Calculated properties

YZn6Sb [P4/mmm, No. 123]; PBEsol; volume: 18.3 Å³ per atom
ordered In0.25Ga0.75P0.75Sb0.25 [P3m1, No. 156]; r²SCAN+rVV10; volume: 23.4 Å³ per atom
Ta8Al [I4/mmm]; r²SCAN+SOC; volume: 17.8 Å³ per atom
MnFeZn2 [Fm-3m]; PET-OMat-S (machine-learned potential); volume: 13.1 Å³ per atom
ordered YHf0.75Zr0.25P [C2/m, No. 12]; HSE06; volume: 20.6 Å³ per atom
YPtAl [P-62m, No. 189]; PET-OMAD-S (machine-learned potential); volume: 19.2 Å³ per atom
ordered Ga0.5Al0.5As0.25Sb0.75 [P3m1, No. 156]; PET-MAD-S 1.6 (machine-learned potential); volume: 27.7 Å³ per atom
FeIr2Mg3 [P4/mmm, No. 123]; LDA (remark: not the ground state); volume: 14.3 Å³ per atom
MgCdZnTeSe2 [Pm, No. 6]; r²SCAN; volume: 28.0 Å³ per atom
CeAgO [P4/nmm]; MACE-MPA-0 (machine-learned potential); volume: 20.3 Å³ per atom
Hf3Ti2SSe9 [P3m1]; r²SCAN+rVV10; volume: 23.7 Å³ per atom
AgGeBi [P3m1]; PET-OMat-S (machine-learned potential); volume: 24.2 Å³ per atom
Ba4O3 [P-43m]; HSE06; volume: 31.6 Å³ per atom
Rb2LaScS4 [P-3m1]; optB88-vdW; volume: 27.6 Å³ per atom
Ni4BP [P4/mmm, No. 123]; r²SCAN; volume: 10.5 Å³ per atom
NbPt2 [Immm, No. 71]; PBEsol; volume: 15.5 Å³ per atom [measured: volume = 15.60 Å³/atom (diffraction)]
BSe [R-3m, No. 166]; PET-OMAD-S+D3(BJ) (machine-learned potential); volume: 15.1 Å³ per atom
AgF [P6_3/mmc, No. 194], ε_biax = +2.4% in the (0001) plane; PET-OMat-S (machine-learned potential); volume: 15.5 Å³ per atom [measured: unstrained AgF (Fm-3m): volume = 14.89 Å³/atom (diffraction)]
CdZnSe2 [I-42d]; MACE-MPA-0+D3(BJ) (machine-learned potential); volume: 25.6 Å³ per atom
Nb [Fddd, No. 70]; EAM (force field); volume: 18.3 Å³ per atom [measured: Nb (Im-3m): volume = 17.98 Å³/atom (diffraction)]
KScC2O6 [R-3]; vdW-DF2; volume: 13.3 Å³ per atom
Sc2IrAg [P4/mmm, No. 123]; r²SCAN; volume: 18.2 Å³ per atom
MgRhCuIn [Pmmm]; HSE06; volume: 15.8 Å³ per atom
zinc-blende CdS, [111] axis strained uniaxially by +1.5%; Stillinger-Weber (force field); volume: 25.1 Å³ per atom [measured: unstrained CdS (F-43m): volume = 24.81 Å³/atom (diffraction)]